Computed values

Within PET-OMat-S (machine-learned potential), NbZrSi2O8 (I-4m2) (+3.6% uniaxial strain along [001]) is found to have a strain-induced change in total energy of 14.53 meV/atom and an axial stress under uniaxial loading (tensile positive) of 11.06 GPa.
Within PBEsol, an ultrathin sheet of Zr2S3Se (in-plane ε_xx = ε_yy = +0.8%) (remark: doubtful) is found to have an effective mass of electrons of 1.35 m_0.
Within r²SCAN, Mg4As2Te (P-6m2) is found to have an effective mass of electrons of 0.16 m_0.
MnPdF4 (Cmmm) was studied in MACE-MPA-0 (machine-learned potential), where its K_0 equals 87 GPa.
alpha-NaS (P-62m) (+2% biaxial strain in the (0001) plane) was studied in GLLB-SC, where its effective mass of electrons equals 0.41 m_0.
Within PBE, LuScTa2O8 (Cm) (-2% uniaxial strain along [100]) is found to have an effective mass of electrons of 0.97 m_0.
Within PBEsol, hexagonal PbSrSn2O6 (P-6m2, hexagonal) (external pressure of 6 GPa) is found to have a calculated E_g (direct) of 2.660 eV.
Within PET-OMat-S (machine-learned potential), In6AlAs4Sb3 (R3m) (remark: without LO-TO splitting) is found to have a top zone-centre optical mode of 302 1/cm.
Within r2SCAN+D3(BJ), γ-gallium selenide ((0001)-plane biaxial strain: +2.4%) is found to have a frequency of the lowest Γ-point optical mode (negative values denote imaginary frequencies) of 60.35 1/cm.
Within PET-OMat-S (machine-learned potential), trigonal Mn3PtAu2Sb3 (P3m1, trigonal) is found to have a single-crystal elastic constant C44 of 15.31 GPa.
Within PBE, GeSc2SeTe3 (Imm2) (remark: doubtful: the gap is so narrow that the bands may be inverted) is found to have a directional harmonic mean hole mass ⟨1/m_h*⟩⁻¹ of 0.431 m_0.
CoNiTi2O6 (R3) (+1.5% uniaxial strain along [0001]) was studied in PBEsol, where its mean lateral strain ε_lat equals -0.392 %.
Within PBE, SrZrO3 (Pm-3m) (on the lattice of SrRuO3) is found to have a K_0 of 283 GPa. In experiments on unstrained SrZrO3 (Pnma), the bulk modulus is 157 GPa (powder, quoted from McKnight et al. and Knight and Bull).
Within LDA, tetragonal CoNiSi4 (P4/mmm, tetragonal) (under biaxial strain of +1.5% in the (001) plane, other dimensions fixed) is found to have a density of electronic states g(E) within roughly 0.2 eV on either side of the Fermi level of 0.208 states/eV per atom, a strain-induced change in total energy of 6.587 meV/atom and an avg. in-plane stress (+ = tension) of 5.537 GPa.
monoclinic ZnCdCu4O6 (Cm, monoclinic) was studied in PBE, where its crystal density equals 5.698 g/cc, its mean nearest-neighbour (NN) spacing equals 1.973 Å, its a-axis lattice constant equals 7.216 Å, its cell parameter along the b axis equals 5.523 Å, its c equals 7.729 Å and its conventional-cell β equals 92.44 deg.
Sc5InN6 (C2/m) was studied in PET-MAD-S 1.6+D3(BJ) (machine-learned potential), where its volume per atom equals 11 Å³ per atom.
tetragonal K2TaBiO6 (P4/mmm, tetragonal) was studied in LDA, where its formation energy from the elements equals -2.2 eV per atom.
Within PBE, α-molybdenum diboride is found to have a density of electronic states g(E) within roughly 0.2 eV on either side of the Fermi level of 0.502 states/eV per atom, a mean Fermi velocity ⟨v_F⟩ of 6.344 10⁵ m/s, a polarization-averaged intraband plasma energy of 8.093 eV, a Drude ħω_p (ab-plane component) of 7.791 eV, an ω_p ∥ c of 8.666 eV and an orientationally averaged ρλ figure of merit of 5.262 10⁻¹⁶ Ω m².
Within r²SCAN, Sr2ZrVS6 (P-3m1) is found to have a total magnetic moment per atom of 0.1 μB/atom.
Within PBE, tetragonal PZT 50/50 (P4mm, tetragonal) is found to have a calculated E_g (direct) of 2.912 eV.
tetragonal CdHgS2 (P-4m2, tetragonal) was studied in r²SCAN, where its arithmetic mean of the Voigt and Reuss shear moduli equals 15.74 GPa, its VRH Young's modulus equals 43.41 GPa, its single-crystal elastic constant C11 equals 87.32 GPa, its single-crystal elastic constant C12 equals 38.37 GPa and its single-crystal elastic constant C13 equals 53.97 GPa.
tetragonal CrTiCN (P4/mmm, tetragonal) (ε_[100] = -1%, uniaxial) was studied in r²SCAN (remark: not the ground state), where its density of electronic states g(E) within roughly 0.2 eV on either side of the Fermi level equals 0.224 states/eV per atom, its mean Fermi velocity ⟨v_F⟩ equals 3.761 10⁵ m/s, its spin polarization near the Fermi level equals 50.99 % and its maximum local spin moment equals 2.265 μ_B.
Within PBEsol, cubic Ti4C3N (Pm-3m, cubic) ((001)-plane biaxial strain: -1.6%) is found to have a density of electronic states g(E) within roughly 0.2 eV on either side of the Fermi level of 0.217 states/eV per atom, a strain-induced change in total energy of 10.71 meV/atom and an avg. in-plane stress (+ = tension) of -11.31 GPa.
Na3H6PO7 (R3) was studied in r²SCAN, where its calculated E_g (direct) equals 5.358 eV.
tetragonal Rb2Na4Ni2O5 (P4_2/mnm, tetragonal) was studied in r²SCAN, where its calculated k-mesh bandgap (can be wider than the actual bandgap, values under 0.1 eV given as 0) equals 0.96 eV.
rock-salt yttrium nitride (Fm-3m, cubic) was studied in LDA (VWN) (remark: doubtful: the gap is so narrow that the bands may be crossed or inverted), where its calculated bandgap energy equals 0.1 eV. In experiments on it, the band gap is 1.5 eV.
orthorhombic CSiO4 (Cmmm, orthorhombic) was studied in PBE (remark: doubtful: it relaxed to a cell whose proportions differ from the given one's by over 8%), where its directional harmonic mean hole mass ⟨1/m_h*⟩⁻¹ equals 2.447 m_0.
Within PW91, hexagonal LuCdGe (P6_3mc, hexagonal) is found to have a calculated bandgap energy of 0.0 eV.
orthorhombic MgFeSn2H6 (Amm2, orthorhombic) was studied in PBE, where its volume per atom equals 12 Å³ per atom.
Within PET-OMat-S (machine-learned potential), orthorhombic Pt4AuCuSn2 (Amm2, orthorhombic) (remark: without LO-TO splitting) is found to have a top zone-centre optical mode of 172 1/cm.
cubic Ga4N3P (P-43m, cubic) was studied in PBEsol, where its formation energy from the elements equals -0.3 eV per atom.
Hf3Al3C5 (P63/mmc) (at 5 GPa) was studied in PBEsol, where its density of electronic states g(E) within roughly 0.4 eV on either side of the Fermi level equals 0.081 states/eV per atom.